{"formula": "Mg4TiSnO8", "sg": "P2/m", "xc": "LDA+U", "computed smallest direct gap [eV]": 3.108}
{"formula": "PbFe₂BaO₆", "sg": "P4/mmm, No. 123", "case": "biaxial ε∥ = -0.8%, (001) plane", "xc": "DFT-PBEsol", "magnetic moment [μB/atom]": 0.71}
{"formula": "NbTaAg₂O₆", "sg": "R3̄, No. 148", "xc": "DFT-PBEsol", "elastic constant C13 [GPa]": 156.9, "elastic constant C33 [GPa]": 267.0, "elastic constant C44 [GPa]": 73.22, "Poisson's ratio (Hill average)": 0.343, "longitudinal speed of sound in a polycrystal [km/s]": 5.936, "transverse speed of sound in a polycrystal [km/s]": 2.903}
{"formula": "SnZrO₄", "sg": "I4̄m2, No. 119", "xc": "DFT-PBEsol", "lowest optical phonon at the zone centre (negative if imaginary) [cm⁻¹]": 138.5, "mean electronic relative permittivity": 4.287, "long-wavelength refractive index (mean over directions)": 2.070, "birefringence (extraordinary less ordinary index)": 0.010}
{"formula": "InCuTe₂", "case": "two-dimensional (2D) nanosheet", "xc": "SCAN", "formation energy [eV/atom]": -0.14}
{"formula": "WTaO₄", "sg": "Cmmm, No. 65", "xc": "DFT-PBE", "lattice constant a [Å]": 7.054, "lattice constant b [Å]": 7.098, "lattice constant c [Å]": 2.789, "density [g/cm³]": 10.20, "mean distance to the nearest neighbour [Å]": 2.011, "shortest distance from Ta to its first shell of neighbours [Å]": 2.033}
{"formula": "NiCoMn₂", "sg": "P2/m, No. 10", "xc": "DFT-PBEsol", "lattice constant a [Å]": 4.185, "lattice constant b [Å]": 2.423, "lattice constant c [Å]": 4.249, "density [g/cm³]": 9.286, "mean distance to the nearest neighbour [Å]": 2.418, "β of the conventional cell [°]": 109.2}
{"formula": "La₃Si₂N₃O₄", "sg": "Immm, No. 71", "case": "biaxial ε∥ = +1.5%, (001) plane", "xc": "MACE-MPA-0 (machine-learned potential)", "energy relative to the unstrained cell [meV/atom]": 4.753, "mean in-plane stress, positive in tension [GPa]": 4.036}
{"formula": "Al₃GaN₄", "sg": "Cm, No. 8", "case": "(001) plane strained biaxially by -2.25%, remaining dimensions unchanged", "xc": "GLLB-SC", "computed smallest direct gap [eV]": 5.873, "experimental value": "Al0.75Ga0.25N (alloy, wurtzite, P63mc): band gap 5.25 eV (film, 300 K, deep-UV photoluminescence)"}
{"formula": "Ga₄PBi₂Sb", "sg": "I4̄2m, No. 121", "case": "ε = +4.5% along [001], all other strain components zero", "xc": "DFT-PBEsol", "computed band gap [eV]": 0.00}
{"formula": "SbTe", "sg": "P6₃/mmc, No. 194", "case": "initially wurtzite", "xc": "LDA (VWN)", "computed band gap [eV]": 0.00}
{"formula": "face-centered cubic Er", "case": "ε = +1.6% along [001], all other strain components zero", "xc": "MACE-MPA-0 (machine-learned potential)", "energy relative to the unstrained cell [meV/atom]": 1.719, "uniaxial stress, positive in tension [GPa]": 1.101}
{"formula": "ZnCdO₂", "sg": "R3m, No. 160", "xc": "DFT-PBEsol", "density [g/cm³]": 6.257, "mean distance to the nearest neighbour [Å]": 2.018}
{"formula": "NbBiBa₂O₆", "sg": "P4/mmm, No. 123", "xc": "DFT-PBE", "volume [Å³/atom]": 16.2}
{"formula": "SnNiSb₂", "sg": "R3m, No. 160", "xc": "DFT (LDA)", "volume [Å³/atom]": 27.0}
{"formula": "GaBP₂", "sg": "P4̄m2, No. 115", "xc": "RPBE+D3", "remark": "doubtful", "mean electronic relative permittivity": 10.64}
{"formula": "KLaSn2O6", "sg": "I-42m", "case": "-0.75% biaxial strain in the (001) plane", "xc": "PBEsol+D3", "hole mass (harmonic mean over directions) [m_e]": 1.317, "energy relative to the unstrained cell [meV/atom]": 1.233, "mean in-plane stress, positive in tension [GPa]": -1.992}
{"formula": "alpha-Si₃N₄", "sg": "P31c, No. 159", "xc": "DFT-PBEsol", "remark": "doubtful", "hole mass (harmonic mean over directions) [m_e]": 1.371}
{"formula": "ZrCl", "sg": "P63mc", "xc": "DFT-r2SCAN", "remark": "doubtful: it includes the strain energy of another functional's geometry", "formation energy [eV/atom]": -1.02, "experimental value": "ZrCl (R-3m): formation enthalpy -63 kcal/mol (single crystal, 298.15 K)"}
{"formula": "TiHfSi₂", "sg": "Cmmm, No. 65", "xc": "DFT-PBEsol", "density of states within about 0.2 eV of the Fermi level [states/eV per atom]": 0.532}
{"formula": "Li₂Na₂OSe", "sg": "R3̄m, No. 166", "xc": "MACE-MPA-0 (machine-learned potential)", "volume [Å³/atom]": 18.6}
{"formula": "Ni₈GeSi₇", "sg": "Cm, No. 8", "case": "biaxial ε∥ = -1%, (001) plane", "xc": "DFT-PBEsol", "volume [Å³/atom]": 11.8}
{"formula": "Sn₂Ti₂S₅Se₃", "sg": "Pm, No. 6", "case": "ε = -2.4% along [100], all other strain components zero", "xc": "DFT (LDA)", "density of states within about 0.4 eV of the Fermi level [states/eV per atom]": 0.294}
{"formula": "PbCdSe₂", "sg": "P4/mmm, No. 123", "xc": "DFT-PBE", "lattice constant a [Å]": 4.234, "lattice constant c [Å]": 5.981, "density [g/cm³]": 7.397, "mean distance to the nearest neighbour [Å]": 2.990}
{"formula": "wurtzite BP", "xc": "DFT-PBE", "elastic constant C33 [GPa]": 450.9, "elastic constant C44 [GPa]": 134.7, "Poisson's ratio (Hill average)": 0.124, "Vickers hardness (empirical estimate) [GPa]": 24.61, "longitudinal speed of sound in a polycrystal [km/s]": 11.34, "transverse speed of sound in a polycrystal [km/s]": 7.429, "experimental value": "BP (F-43m): Poisson's ratio 0.19; BP (sphalerite, F-43m): Knoop hardness 3200 kgf/mm²"}
{"formula": "L12 AuPd3", "sg": "Pm-3m", "xc": "MACE-MPA-0 (machine-learned potential)", "volume [Å³/atom]": 16.1}
{"formula": "W₄SSe₇", "sg": "P3m1, No. 156", "case": "biaxial ε∥ = -2.4%, (0001) plane", "xc": "PBE0@PBE", "computed band gap [eV]": 1.86}
{"formula": "W2N", "sg": "P-31m", "case": "+2% biaxial strain in the (0001) plane", "xc": "DFT-PBE", "density of states within about 0.2 eV of the Fermi level [states/eV per atom]": 0.456, "energy relative to the unstrained cell [meV/atom]": 9.202, "mean in-plane stress, positive in tension [GPa]": 6.540}
{"formula": "Ni₃Au", "sg": "R3̄m, No. 166", "xc": "DFT-PBEsol", "volume [Å³/atom]": 12.4}
{"formula": "HfTi4N5", "sg": "Immm", "case": "at 4 GPa", "xc": "DFT-PBE", "volume [Å³/atom]": 9.9}
{"formula": "Cd₂Hg₂BeTe₅", "sg": "R3m, No. 160", "xc": "DFT-PBE", "volume [Å³/atom]": 33.9}
{"formula": "GeHfO3", "sg": "Amm2", "xc": "PBEsol0", "computed band gap [eV]": 4.25}